DFT results

ZrTi3O8 in C2/m by r2SCANh -> computed band gap Eg 3.21 eV
Li₃Fe₄NiO₈ in C2/m by PBE+U -> lattice parameter a 10.42 Å, b-axis lattice constant 5.924 Å, c-axis lattice parameter 5.945 Å, angle between the a and c axes of the conventional cell 124.6 degrees
Ge₅Sn in P2/m by GFN1-xTB (tight binding) -> average volume per atom 25.5 Å3/atom
B3AsSb2 in P3m1 by PET-OMAD-S (machine-learned potential) -> shear modulus (VRH average) 79.59 GPa, Hill Young's modulus EH 193.4 GPa, C11 222.0 GPa, C12 71.30 GPa, C13 40.73 GPa, C33 269.9 GPa
Ge2Si in P3m1 by r²SCAN -> lattice parameter a 3.951 Å, c-axis lattice parameter 9.674 Å, density 4.402 g/cm³, avg. NN distance rNN 2.408 Å
w-boron nitride, at 2 GPa by GW (G0W0 from PBE) -> computed lowest direct band-gap energy E_dir 10.20 eV; vs measured: BN (hexagonal (layered), P63/mmc): smallest direct gap = 6.42 eV (film, 300 K, photocurrent excitation spectroscopy)
orthorhombic perovskite scandium aluminate, +3% uniaxial strain along [001], other dimensions held by GGA-PBEsol (remark: doubtful: the differences between the cells may be largely numerical noise or rounding) -> harmonic average of the effective mass of holes over crystal directions 1.074 m0
VAsF in Cmmm by HSE (remark: not the ground state) -> net magnetization 0.77 μ_B/atom
Ba₂ZrTiO₆ in Amm2, -0.5% uniaxial strain along [100] by GGA-PBE -> electron effective mass m* 0.73 m0
PbZnS₂ in R3̄m by RPBE (remark: doubtful: it includes the strain energy of another functional's geometry) -> ΔEf -0.42 eV atom⁻¹
GeHf₂O₆ in C222 by GGA-PBEsol -> average volume per atom 21.7 Å3/atom
In2AsP in P-4m2 by GGA-PBEsol -> average DOS within approximately ±0.2 eV of the Fermi level 0.403 states/eV per atom, ⟨vF⟩ 9.502 10⁵ m/s
nickel monoxide (NiO) in P4₂/mmc, -1% uniaxial strain along [100] by SevenNet-l3i5 (machine-learned potential) -> frequency of the lowest Γ-point optical mode (negative values denote imaginary frequencies) 102.3 cm-1
NBT (NaBiTi₂O₆) in C2/m by r²SCAN -> computed band gap Eg 3.14 eV; vs measured: Bi0.5Na0.5TiO3 (rhombohedral perovskite, R3c): band gap = 3.3 eV
NaMgBO3 in C2/c, +1% uniaxial strain along [100], other dimensions held by GGA-PBEsol -> electron effective mass m* 0.46 m0
HfZr2N3 in I4/mmm, -0.8% uniaxial strain along [001] by SevenNet-0 (machine-learned potential) -> average volume per atom 12.1 Å3/atom